Calculated properties

## Ca2AgAu3In2 [P-4m2, No. 115]
DFT (PBEsol) results
electronic density of states near the Fermi level (within about 0.4 eV): 0.379 states/eV per atom
maximum zone-centre phonon frequency ω_max of the modelled cell: 206.5 1/cm
E_mix (ref. CaAg2In and CaAu2In, both Fm-3m): -4.677 meV/atom

## LiLa2AuO2Te2 [P-4m2, No. 115], +0.75% biaxial strain in the (001) plane
DFT (PBEsol) results
remark: doubtful
low-frequency dielectric constant: 21

## Pb5SnTe6 [C2/m]
r2SCAN+rVV10 results
formation energy from the elements: -0.5 eV atom⁻¹

## Zr6GaGe [P-6m2]
DFT (PBEsol) results
remark: without LO-TO splitting
highest-frequency Γ mode without LO–TO splitting: 231 1/cm

## CrCo2 [C2/m, No. 12], on the lattice of CrRh2
hybrid DFT (HSE06) results
magnetization M: 1.3 μB per atom

## ZrV2NbN4 [P4/mmm]
DFT (r2SCAN) results
remark: not the ground state
formation energy from the elements: -1.4 eV atom⁻¹

## PtAg3 [Pm-3m, No. 221], +1% uniaxial strain along [111]
AM05 results
atomic volume: 16 Å³ per atom

## Hf2NbTiN2 [Amm2, No. 38]
PET-MAD-S 1.6 (machine-learned potential) results
remark: without LO-TO splitting
highest-frequency Γ mode without LO–TO splitting: 597 1/cm

## CsK2BiF6 [R3]
WC results
calculated smallest direct gap: 4.937 eV

## InBiO4 [Cmmm, No. 65]
SevenNet-l3i5 (machine-learned potential) results
bulk modulus: 125 GPa

## LaPtBiO6 [P312]
OFR2 results
atomic volume: 15 Å³ per atom

## cubic inverse perovskite Sr3SiO
optPBE-vdW results
calculated band-gap energy: 0.0 eV
measured: Sr3SiO (Pnma): optical gap 0.84 eV (from a Tauc plot for a direct gap, at room temperature, by diffuse reflectance, on a pressed powder)

## Hf3Ga [Pm-3n, No. 223]
MS2 results
calculated band-gap energy: 0.0 eV

## VNi8 [I4/mmm, No. 139]
DFT (PBEsol) results
bulk modulus: 237 GPa

## L12 PtCu3
HSE12 results
atomic volume: 13 Å³ per atom

## MoNi2Al [P4/mmm, No. 123], +4.5% shear strain between [110] and [001]
WC results
calculated band-gap energy: 0.0 eV

## TiW2CN2 [P3m1, No. 156]
DFT (r2SCAN) results
lowest zone-center optical phonon frequency (negative if imaginary): 119.5 1/cm

## La2CdAl7 [P4mm]
HISS results
remark: without LO-TO splitting
highest-frequency Γ mode without LO–TO splitting: 400 1/cm

## ordered Sn0.125Si0.875 [R3m, No. 160]
DFT (PBEsol) results
atomic volume: 22 Å³ per atom

## TiNb3Si8 [Cm, No. 8]
r2SCAN-L results
remark: doubtful: it includes the strain energy of another functional's geometry
E_mix (ref. NbSi2 and TiSi2, both Cmcm): 3.685 meV/atom

## ordered Ga0.75Al0.25As0.25P0.75 [Pm, No. 6]
MACE-MPA-0 (machine-learned potential) results
remark: without LO-TO splitting
highest-frequency Γ mode without LO–TO splitting: 407 1/cm

## Co5Al4Sn [P4/mmm, No. 123]
PBEsol+SOC results
electronic density of states near the Fermi level (within about 0.2 eV): 0.516 states/eV per atom

## Sc3Zn2Ga [P-3m1], +1.6% biaxial strain in the (0001) plane
HSEsol+SOC results
electronic density of states near the Fermi level (within about 0.2 eV): 0.511 states/eV per atom
strain energy E_s: 6.515 meV/atom
mean biaxial stress (tension positive): 3.342 GPa

## CoPt [Pmma, No. 51]
rev-vdW-DF2 results
remark: not the ground state
electronic density of states near the Fermi level (within about 0.4 eV): 1.538 states/eV per atom
largest single-site spin moment (m_max): 1.863 Bohr magnetons
measured: CoPt (CuAuI type, P4/mmm): ordered moment 1.6 μB (for Co, atomically ordered)